Compound, Space group, Case, expt., Theory, Remark, Highest zone-center phonon [cm-1]
Ag2CdSiS4, I-42m, -, -, r2SCAN meta-GGA, without LO-TO splitting, 505
ordered Cd0.4Zn0.6Te, I-4m2, +3.6% shear strain between [100] and [001], -, r2SCAN meta-GGA, without LO-TO splitting, 189
At2Cl, C2, on the lattice of At2Br, -, rVV10, without LO-TO splitting, 225
La2O2PSbZn2, P4mm, -1.5% uniaxial strain along [100], -, PET-OMAD-S (machine-learned potential), without LO-TO splitting, 377
C4GePb2Si2Sn, P1, +1% uniaxial strain along [001], -, DFT (PBEsol), without LO-TO splitting, 727
CuHfPdPt, I-4m2, -, -, PET-MAD-S 1.6 (machine-learned potential), without LO-TO splitting, 183
ScAl2CNO, R-3m, -1.5% uniaxial strain along [11-20], -, SevenNet-l3i5+D3(BJ) (machine-learned potential), without LO-TO splitting, 754
OSn, Pmn21, +2.4% shear strain between [100] and [001], -, rev-vdW-DF2, doubtful: it relaxed to a cell whose proportions differ from the given one's by over 8%; without LO-TO splitting, 440
Ca2O6Os, P-3, -, -, r2SCAN meta-GGA, without LO-TO splitting, 820
S3Se3Sn2Ti, P3m1, on the lattice of ZrSn2S3Se3, -, rVV10, without LO-TO splitting, 303
CdS3Si, R-3, on the lattice of ZnSiS3, -, r2SCAN+D3(BJ), without LO-TO splitting, 488
tiemannite (HgSe), -, -2% biaxial strain in the (110) plane, "unstrained HgSe (F-43m): highest zone-centre phonon = 133 cm⁻¹ (90 K, Raman scattering)", BEEF-vdW, without LO-TO splitting, 112